Simulation summary

cubic RbBaZrNbO6 in F-43m, cubic
functional: LDA
net magnetization: 0.00 μB per atom

orthorhombic NaRhIrP in Cmcm, orthorhombic
functional: PBEsol
net magnetization: 0.00 μB per atom

tetragonal Ba5Nb16O25 in I4/mmm, tetragonal
functional: r²SCAN
net magnetization: 0.00 μB per atom

hexagonal CsGdO2 in P63/mmc, hexagonal
functional: HSE06
net magnetization: 0.00 μB per atom

hexagonal dysprosium(III) hydroxide
functional: r²SCAN+rVV10
remark: 4f moments left out
net magnetization: 0.00 μB per atom
expt.: net moment = 1.37 μB/atom (along c, by magnetisation measurements, on a single crystal)

rhombohedral aluminium sulphide in R3m, rhombohedral
functional: HSE06+D3
net magnetization: 0.00 μB per atom

monoclinic Gd2GaAlO6 in P21/c, monoclinic
functional: HSE06
net magnetization: 0.00 μB per atom

tetragonal Pb2CdZnBr8 in I-4, tetragonal
functional: r²SCAN+rVV10
net magnetization: 0.00 μB per atom